Computed values

| formula | symmetry | case | lab value | functional | calculated VBM–CBM gap [eV] |
|---|---|---|---|---|---|
| In2 Mg1 Sb1 | Cm | - | - | PBE+D3 | 0.00 |
| Ge1 O4 Si1 | P-421m | - | - | HSE06 | 4.88 |
| zincblende GaN(110) surface | F-43m | 20.7-Å-thick slab | bulk GaN (zincblende, F-43m): band gap = 3.3 eV (0 K) | HSE06@PBE | 2.82 |
| WMoS4 | Pmma | sheet, 4 layers | WMoS4 (alloy, P63/mmc): band gap = 2.2 eV (1 layer, 300 K, scanning tunnelling spectroscopy) | PBE+D3(BJ) | 0.93 |
| H8 Hf1 V2 Zr1 | R-3m | - | - | LAK | 0.00 |
| γ-TaNO(100) surface | - | 12.4-Å-thick slab | bulk TaNO (C2/m): optical gap = 2.15 eV (roughly, at an unstated temperature) | PBEsol | 2.18 |
| Au1 Cu1 Sn2(10-10) surface | P-3m1 | 11.0-Å-thick slab | - | RPBE | 0.00 |
| Cu1 Zn1 | R-3m | - | Cu1 Zn1 (Pm-3m): band gap = 0 eV (metallic, no gap) | MS2 | 0.00 |